Calculated properties

Crystal, Symmetry, experiment, Method, Atomic volume [Å³/atom]
BaCsP3, "C2/m, no. 12", -, r2SCAN+rVV10, 31.7
BaMgSn2, "Pnma, no. 62", -, r²SCAN, 31.8
CuPd6Zn, "P4/mmm, no. 123", -, r²SCAN, 14.3
O7V2Zn2, "P-1, no. 2", O7V2Zn2 (C2/m): volume 12.71 Å³/atom (diffraction), r²SCAN, 12.3
BiLaTe, "Pnma, no. 62", -, r2SCAN+rVV10, 32.7
Ag(NH3)2F·2NH3, Pnna, -, r2SCAN+rVV10, 8.3
C6H8CuN10O2, "P21/c, no. 14", "volume 9.53 Å³/atom (293 K, diffraction)", r2SCAN+rVV10, 9.1
NiV2O6·4H2O, "C2/c, no. 15", -, r2SCAN+U, 9.7
Bi2PbPo2S2, "R-3m, no. 166", -, r2SCAN+rVV10, 31.0
Tb2Fe12P7, Pm, -, r²SCAN, 12.9
Na2Ba(SeO3)2, P-1, -, r²SCAN, 16.9
PtZn11Zr, "C2/m, no. 12", -, r²SCAN, 14.8
AgScSe4Zr, "Imma, no. 74", -, r2SCAN+rVV10, 24.9
Co2InZr2, "Cmmm, no. 65", -, r²SCAN, 17.7
Mo2W, "Cmcm, no. 63", -, r²SCAN, 15.7
Co2Ni4Zr, "I4/mmm, no. 139", -, r²SCAN, 12.1
Al2Ca3Ge3, "Pnma, no. 62", -, r²SCAN, 22.8
CuKO4P, "Cmce, no. 64", CuKO4P (P21): volume 14.19 Å³/atom (diffraction), r2SCAN+U, 14.6
Sr4MgZn3, P4/mmm, -, r²SCAN, 31.1
AuCaGa3, "Cmcm, no. 63", -, r²SCAN, 19.8
Hf2AgC, Cmcm, -, r²SCAN, 16.2
Cu7Si2, "P-3m1, no. 164", -, r²SCAN, 11.7
Al2Cu3Pd3, "Pmmm, no. 47", -, r²SCAN, 13.3
Ge4Pd3Pt, "Pm, no. 6", -, r²SCAN, 16.2